How well do first-principles methods describe C31H16Br2N9 (P-1)?

Volume. Calculations give 11.63 Å³/atom with PET-OMAD-S+D3(BJ) (machine-learned potential), 11.9 Å³/atom with r2SCAN+D3(BJ) and 11.87 Å³/atom with rVV10. In the lab it is 12.22 Å³/atom (293 K, diffraction).